Calculated properties

Compound	Space group	Case	Theory	Remark	Result	experimental value
IrAgTe4	P2_1/c	-	GGA-PBEsol	-	lattice constant a 6.739 Å; lattice constant b 6.590 Å; lattice constant c 6.593 Å; density 9.198 g/cm³; mean distance to the nearest neighbour 2.671 Å; β of the conventional cell 92.00 °	-
fcc caesium	-	(110) surface, 8.1 Å thick film	PBE+D3(BJ)	doubtful: it includes the strain energy of another functional's geometry	surface energy 0.09 J/m²	-
HfTa2C3	I4/mmm	(001) surface, 20.2 Å film	rev-vdW-DF2	-	work function 3.83 eV	-
ordered TaAs0.5P0.5	Imm2	(100) surface, 8.4 Å thick film	GGA-PBEsol	-	mean distance to the nearest neighbour 2.486 Å; distance between the film's outermost nuclei 7.049 Å; shortest distance between two atoms 2.350 Å	-
WMo	Imma	(001) surface, 4.4 Å film	LDA (VWN)	-	density of states within about 0.2 eV of the Fermi level 0.863 states/eV per atom	-
ordered GaP0.75As0.25	Amm2	neutral gallium monovacancy (V_Ga) (next to 4 P), 32-atom supercell, referenced to the pure elements	r²SCAN	-	formation energy 4.70 eV	-
wurtzite aluminum monophosphide	-	(11-20) surface, 3.9 Å thick film	WC	doubtful: it includes the strain energy of another functional's geometry	surface energy 0.81 J/m²	-
Tl3Cl2I	P-6m2	(11-20) surface, 9.2 Å thick film	PBE0@PBE	-	electron affinity 2.19 eV	-
2H-zinc monoselenide	-	(10-10) surface, 10.4 Å thick film	r²SCAN	-	calculated smallest direct gap 2.229 eV	bulk ZnSe (wurtzite, P63mc): band gap 2.83 eV (300 K, direct)
Ga3AsSb2	I-4m2	(100) surface, 8.5 Å thick film	DFT-LDA	-	electron affinity 4.38 eV	-
La2Ni4Zn3Ge3	P6/mmm	-	PET-OMat-S (machine-learned potential)	-	formation energy -0.43 eV per atom	-
Nb2WCN2	P3m1	-	GGA-PBE	-	lowest optical phonon at the zone centre (negative if imaginary) 149.3 cm⁻¹	-
δ-gallium monoselenide	P6_3mc	ultrathin sheet, 1L nanosheet	GLLB-SC	-	electron effective mass 0.17 electron masses	-
Sc5InN6	P-3m1	-	DFT-LDA	-	lattice constant a 3.167 Å; lattice constant c 15.40 Å	-
ordered Ge0.25Si0.75	R-3m	-	GGA-PBEsol	-	density of states within about 0.4 eV of the Fermi level 0.471 states/eV per atom	-
TiVC2	P4/mmm	(110) surface, 16.8 Å thick film	r²SCAN	-	work function 4.11 eV	-
diindium pentatelluride	Cmc2_1	-	PET-MAD-S 1.6+D3(BJ) (machine-learned potential)	-	volume 34.6 Å³ per atom	In2Te5 (C2/c): volume 35.19 Å³/atom (diffraction)
ordered Mo0.5W0.5S1.5Se0.5	P3m1	-	vdW-DF-cx	-	calculated widest gap near the Fermi level 0.718 eV; calculated gap between filled and empty levels 0.718 eV	-
BaTaS3	P6_3/mmc	(10-10) surface, 17.7 Å thick film	GGA-PBEsol	-	work function 3.06 eV	-
NaSnSb	P63mc	Te substituting for Sb, 1 in 8	PET-OMat-S (machine-learned potential)	-	substitution energy -0.27 eV	-
Mg2SnZnO4	I4mm	(110) surface, 10.9 Å thick film	GGA-PBEsol	-	ionization energy 4.60 eV	-
MnFeSSe	Pmm2	-	rVV10	doubtful	magnetic moment 0.32 μB per atom	-
ilmenite-type lithium metatantalate	-	tungsten-for-tantalum substitution (W_Ta), W doping level: 25%	r²SCAN	-	net spin moment of the cell 1 μB; largest spin moment on one atom 0.655 μB	-
MoN	I4/mmm	(110) surface, 6.0 Å film	GGA-PBEsol	doubtful: it includes the strain energy of another functional's geometry	surface energy 1.95 J/m²	-
ordered Si0.5Ge0.5O2	Cmmm	(100) surface, 12.3 Å thick film	GGA-PBE	-	surface energy 0.99 J/m²	-
Ti8Al4CN3	P-3m1	gallium-for-aluminum substitution (Ga_Al) (site 1 of 2), Ga doping level: 8.33%	r²SCAN	-	lattice constant a 3.002 Å; lattice constant c 27.20 Å; mean distance from the doped site to its 12 nearest neighbours 2.915 Å; change in volume per atom -0.120 %	-
aluminum orthotantalate	Pbcn	(010) surface, 16.9 Å thick film	AM05	-	calculated band gap 3.14 eV	-
CoPtNiAl3	C2/m	iridium-for-platinum substitution (Ir_Pt), 1 of 4 replaced	r²SCAN	-	density of states within about 0.4 eV of the Fermi level 0.294 states/eV per atom; spin polarisation near the Fermi level -3.28 %; largest spin moment on one atom 1.294 μB	-
platinum	Fm-3m	neutral monovacancy (V_Pt), 27-atom supercell, referenced to the pure elements	GGA-PBEsol	doubtful	formation energy 0.92 eV	Pt (fcc, Fm-3m): vacancy formation energy 1.3 eV
Ta2WMo2	C2/m	(100) surface, 19.4 Å thick film	r²SCAN	-	work function 3.97 eV	-
CoNiCu2	Pmm2	-	SevenNet-l3i5 (machine-learned potential)	-	volume 11.4 Å³ per atom	-
SnPbGeSi3N8	Pm	-	GGA-PBE	-	electron effective mass 0.35 electron masses	-